1. W2O5 [P-1]: DFT-r2SCAN shear modulus μ 96 GPa, modulus of elasticity 237 GPa
2. tetragonal Cu15AuB16S32 [P-4]: r2SCANh E_form -0.5 eV/atom
3. tetragonal CaSiN2 [I-42d]: DD-r2SCANH DD-r²SCANH Eg(min. direct) − Eg(fundamental) 0.17 eV
4. Cs2Rb3Sr2Ta2O8F3 [C2]: DFT-r2SCAN magnetization M 0.0 μB per atom
5. orthorhombic GeIr2O6 [Cmmm]: DFT-r2SCAN magnetization M 0.0 μB per atom
6. monoclinic Sr8Bi8O19(100) surface [P2_1/m], slab: large: the study of adsorption in HSE06+D4 (starting from r2SCAN's structures) HSE06+D4 adsorption energy of hydrogen 0.21 eV
7. tetragonal Ni3Pd [P4/nmm]: DFT-r2SCAN shear modulus μ 85 GPa, modulus of elasticity 224 GPa
8. scheelite-type LuVO4 [I41/a]: DFT-HSE06 computed band gap Eg 4.2 eV; vs observed: LuVO4 (I41/amd): band gap 3.79 eV (normal-incidence reflectance maximum)
9. tetragonal NbGa2Al [I4/mmm]: DFT-r2SCAN magnetization M 0.0 μB per atom
10. monoclinic Li2Sc3Zr5N9(001) surface [P2/m]: DFT-r2SCAN γ_surf 0.5 J m⁻²
11. trigonal Ni13In9 [P-3m1]: DFT-r2SCAN cell volume per atom 15 Å^3/atom
12. tetragonal GeSi3(001) surface [P-4m2]: DFT-r2SCAN (remark: may be polar) γ_surf 1.4 J m⁻²
13. rhombohedral Gd7LuSi6O24 [R3]: DFT-HSE06 (remark: the magnetic order is undecided) maximum atomic magnetic moment μ_max 6.89 μ_B, saturation magnetic polarisation Js 0.17 T, energetic preference for ferromagnetism over the lowest-lying alternative ordering 0.0 meV per magnetic atom
14. KAgSe [P63/mmc]: DFT-r2SCAN magnetization M 0.0 μB per atom
15. Sr2Bi3FeO12 [P-1]: DFT-r2SCAN maximum atomic magnetic moment μ_max 2.35 μ_B, saturation magnetic polarisation Js 0.00 T, energetic preference for ferromagnetism over the lowest-lying alternative ordering -5 meV per magnetic atom
16. B8 MgTe: r2SCAN+rVV10 E_form -1.0 eV/atom; vs observed: MgTe (P63mc): formation enthalpy -208 kJ/mol (powder, tabulated experimental enthalpy)